## O2P (R3m, no. 160)
r2SCAN+rVV10 results
volume per atom: 14 A^3/atom

## GeMn2PrSi (I4mm, no. 107)
r2SCAN meta-GGA results
volume per atom: 19 A^3/atom

## GaHf3N5 (C2/m, no. 12)
r2SCAN meta-GGA results
volume per atom: 13 A^3/atom

## AlGe2N3 (Pmn21, no. 31)
r2SCAN+rVV10 results
volume per atom: 13 A^3/atom

## B3PS2 (R3m)
r2SCAN+rVV10 results
volume per atom: 13 A^3/atom

## Si2TiW3 (Pmn21, no. 31)
r2SCAN meta-GGA results
volume per atom: 15 A^3/atom

## AuGeSe3 (C2/m, no. 12)
r2SCAN+rVV10 results
volume per atom: 26 A^3/atom

## O5RuTa (Pbam, no. 55)
r2SCAN meta-GGA results
volume per atom: 12 A^3/atom

## AuS3Sb (P21/m, no. 11)
r2SCAN+rVV10 results
volume per atom: 24 A^3/atom

## GePoY (P-3m1, no. 164)
r2SCAN meta-GGA results
volume per atom: 30 A^3/atom

## O5RuSi (P1, no. 1)
r2SCAN+rVV10 results
volume per atom: 12 A^3/atom

## Bi2Hf2Si3 (P21/c, no. 14)
r2SCAN+rVV10 results
volume per atom: 22 A^3/atom

## S2Si (P21/c, no. 14)
vdW-DF-cx results
volume per atom: 23 A^3/atom
measured: S2Si (I-42d): volume 21.34 Å³/atom (diffraction)

## GaHfN2 (R-3m, no. 166)
r2SCAN meta-GGA results
volume per atom: 14 A^3/atom

## B2O5Si (P4122, no. 91), spin polarisation off
r2SCAN+rVV10 results
volume per atom: 12 A^3/atom

## BaMg2Sn (P4/nmm, no. 129)
r2SCAN meta-GGA results
volume per atom: 31 A^3/atom

## Co3MoN4 (Pmn21, no. 31)
r2SCAN meta-GGA results
volume per atom: 11 A^3/atom

## CIn2Ti (P4/nmm, no. 129)
r2SCAN meta-GGA results
volume per atom: 18 A^3/atom

## ZnZrN (P3m1)
r2SCAN meta-GGA results
volume per atom: 15 A^3/atom

## Mn3WO6 (R-3)
HSE06 hybrid DFT results
volume per atom: 12 A^3/atom
measured: volume 11.96 Å³/atom (diffraction)

## CV3Zn3 (Fd-3m, no. 227)
DFT (PBEsol) results
volume per atom: 12 A^3/atom

## CFeO4Tl (P-1, no. 2)
r2SCAN+U results
volume per atom: 13 A^3/atom

## O5Si2Zn (Cmme, no. 67)
r2SCAN+rVV10 results
volume per atom: 15 A^3/atom

## Ba2O7Ru2 (Ima2, no. 46)
r2SCAN meta-GGA results
volume per atom: 14 A^3/atom

## Lu2VMnC3 (Cm)
DFT (PBEsol) results
volume per atom: 12 A^3/atom

## Ag2F6Rh (P42/mnm, no. 136)
r2SCAN meta-GGA results
volume per atom: 15 A^3/atom

## Ir2O7Ru (P42/mmc, no. 131)
r2SCAN+rVV10 results
volume per atom: 12 A^3/atom

## C2InTi2 (I4/mmm, no. 139)
r2SCAN meta-GGA results
volume per atom: 13 A^3/atom

## Hg2MgSe3 (Imm2, no. 44)
r2SCAN+rVV10 results
volume per atom: 28 A^3/atom

## AgPSe (Pnma, no. 62)
r2SCAN+rVV10 results
volume per atom: 22 A^3/atom

## BiPbTe3 (R-3, no. 148)
r2SCAN+rVV10 results
volume per atom: 36 A^3/atom

## O2SeZn3 (P21, no. 4), spin polarisation off
r2SCAN+rVV10 results
volume per atom: 15 A^3/atom